{"compound": "Au2Sn3In", "space_group": "P-6m2", "method": "SevenNet-l3i5 (machine-learned potential)", "second-order elastic constant C11 [GPa]": 37.10, "second-order elastic constant C12 [GPa]": 47.18, "second-order elastic constant C13 [GPa]": 51.62, "second-order elastic constant C33 [GPa]": 68.49, "second-order elastic constant C44 [GPa]": 3.25}
{"compound": "gallium(III) phosphide", "space_group": "P42/mnm", "method": "HSE06", "remark": "doubtful: it includes the strain energy of another functional's geometry", "total energy per atom referenced to the zinc-blende (B3) structure [meV/atom]": 84.79}
{"compound": "Ta5W", "space_group": "P-3m1", "method": "rev-vdW-DF2", "electronic DOS in a window of about ±0.2 eV centered on the Fermi energy [states/eV per atom]": 1.147}
{"compound": "Ti2WAl9", "space_group": "Fmmm", "method": "BEEF-vdW", "enthalpy of formation [eV atom⁻¹]": -0.35}
{"compound": "Hg2Ge2P3Sb", "space_group": "C2", "method": "PBEsol", "Hill shear modulus [GPa]": 31.35, "Hill Young's modulus E_H [GPa]": 81.17, "ν (Hill average)": 0.295, "longitudinal wave velocity of the polycrystalline aggregate [km/s]": 4.053, "transverse wave speed c_T in a polycrystalline solid [km/s]": 2.187, "Debye temperature Θ_D from the average sound velocity [K]": 251.6}
{"compound": "MnCo2Pb", "space_group": "Fm-3m", "method": "PET-OMat-S (machine-learned potential)", "Hill shear modulus [GPa]": 60.52, "Hill Young's modulus E_H [GPa]": 158.4, "second-order elastic constant C11 [GPa]": 187.9, "second-order elastic constant C12 [GPa]": 112.9, "second-order elastic constant C44 [GPa]": 83.39, "ν (Hill average)": 0.308}
{"compound": "tetragonal perovskite PTO", "system": "+4.5% biaxial strain in the (110) plane", "method": "PBEsol", "strain energy per atom [meV/atom]": 27.26, "direction-averaged in-plane stress σ_ip (positive for tension) [GPa]": 7.205}
{"compound": "CsNaMg2P2", "space_group": "P4mm", "method": "PBEsol+D3(BJ)", "atomic volume [Å3/atom]": 24.7}
{"compound": "Co2Sn2Ge", "space_group": "P-3m1", "system": "on the lattice of Co2Al2Ge", "method": "SevenNet-0 (machine-learned potential)", "remark": "without LO-TO splitting", "highest optical phonon frequency at Γ [cm^-1]": 364}
{"compound": "Sc3AlO", "space_group": "P63/mmc", "method": "MS-PBEl", "calculated bandgap energy [eV]": 0.00}
{"compound": "niobium arsenide", "space_group": "I41md", "system": "+5.4% shear strain between [100] and [001]", "method": "PBEsol", "strain energy per atom [meV/atom]": 13.66, "τ [GPa]": 5.092}
{"compound": "Ba2SrNa", "space_group": "F-43m", "method": "r2SCAN", "remark": "doubtful", "⟨v_F⟩ [10⁵ m/s]": 2.499}
{"compound": "RuRh", "space_group": "P4/mmm", "method": "HSEsol", "calculated bandgap energy [eV]": 0.00}
{"compound": "Cu2Ga2Te3Se", "space_group": "C2", "method": "PBEsol", "remark": "doubtful: the gap is so narrow that the bands may be inverted", "direction-averaged hole mass m_h (harmonic mean) [m_0]": 0.110}
{"compound": "HfTiGe4", "space_group": "Amm2", "system": "+2.4% biaxial strain in the (001) plane", "method": "AM05", "atomic volume [Å3/atom]": 17.2}
{"compound": "ScCu3In2O6", "space_group": "P-3m1", "method": "HSE06", "calculated E_g^dir [eV]": 2.838}
{"compound": "BaMgAu", "space_group": "P-6m2", "method": "r2SCAN", "lowest optical-branch frequency at the BZ center (negative for an imaginary mode) [cm^-1]": 54.07}
{"compound": "calcium titanium oxide", "space_group": "R-3", "method": "DD-r2SCANH", "calculated bandgap energy [eV]": 6.32, "experiment": "CaTiO3 (Pnma): band gap = 3.6 eV (approximate)"}
{"compound": "Ga2AlAsSb2", "space_group": "I-4m2", "system": "-1% uniaxial strain along [110]", "method": "HSE06", "electronic DOS in a window of about ±0.2 eV centered on the Fermi energy [states/eV per atom]": 0.340}
{"compound": "HfAgZn", "space_group": "P-6m2", "method": "HSE06", "lowest optical-branch frequency at the BZ center (negative for an imaginary mode) [cm^-1]": 80.03}
{"compound": "AuSnSb", "space_group": "P213", "method": "HSE06", "Hill shear modulus [GPa]": 24.05, "Hill Young's modulus E_H [GPa]": 65.54, "second-order elastic constant C11 [GPa]": 137.2, "second-order elastic constant C12 [GPa]": 50.33, "second-order elastic constant C44 [GPa]": 15.83, "ν (Hill average)": 0.362}
{"compound": "Ga3AlP2Sb2", "space_group": "P3m1", "system": "-2% uniaxial strain along [11-20]", "method": "r2SCAN", "lattice parameter a [Å]": 4.089, "lattice constant c [Å]": 13.59, "density [g/cm³]": 4.634, "mean nearest-neighbour distance [Å]": 2.439, "min. Sb–1NN distance [Å]": 2.561, "longest Sb bond length in the first coordination shell [Å]": 2.651}
{"compound": "β-tungsten diphosphide", "system": "+1% biaxial strain in the (001) plane", "method": "MS-B86bl", "calculated bandgap energy [eV]": 0.00, "experiment": "unstrained WP2 (Cmc21): band gap = 0 eV (a metal, no gap)"}
{"compound": "Pb4CdSTe4", "space_group": "R3m", "system": "+3.6% shear strain between [11-20] and [1-100]", "method": "r2SCAN", "strain energy per atom [meV/atom]": 1.659, "τ [GPa]": 0.465}
{"compound": "BeZn4STe4", "space_group": "I-4", "method": "r2SCAN", "density [g/cm³]": 5.330, "mean nearest-neighbour distance [Å]": 2.404, "lattice parameter a [Å]": 9.280, "lattice constant c [Å]": 5.882, "average Be-site bond length (4 nearest neighbors) [Å]": 2.447}
{"compound": "MgTaN2", "space_group": "R-3m", "method": "PBEsol", "bulk modulus [GPa]": 231}
{"compound": "CsRbS", "space_group": "R-3m", "method": "PBEsol", "directionally averaged long-wavelength refractive index": 1.862, "n_e − n_o": -0.009}
{"compound": "MgNi3S4", "space_group": "P-43m", "system": "+3% shear strain between [001] and [110]", "method": "HSE06", "calculated bandgap energy [eV]": 0.00}
{"compound": "Pt3InSb", "space_group": "P-6m2", "method": "r2SCAN", "electronic DOS in a window of about ±0.2 eV centered on the Fermi energy [states/eV per atom]": 0.471}
{"compound": "HfTi3Zn2", "space_group": "P-3m1", "method": "HSE06", "remark": "doubtful", "magnetic moment per atom [Bohr magnetons per atom]": 0.66}
{"compound": "La2CuSi3", "space_group": "P-6m2", "system": "on the lattice of La2AgSi3", "method": "r2SCAN", "remark": "doubtful", "λ": 0.515}
{"compound": "LiAgCdSiSe3Te", "space_group": "P1", "method": "SevenNet-l3i5 (machine-learned potential)", "Hill shear modulus [GPa]": 11.86, "Hill Young's modulus E_H [GPa]": 31.87, "maximum phonon frequency at Γ (simulation cell) [cm^-1]": 395.6, "enthalpy of mixing ΔH_mix from the Cm end members Ag2CdSiSe3Te and Li2CdSiSe3Te [meV/atom]": -1.251, "ν (Hill average)": 0.344, "longitudinal wave velocity of the polycrystalline aggregate [km/s]": 3.238}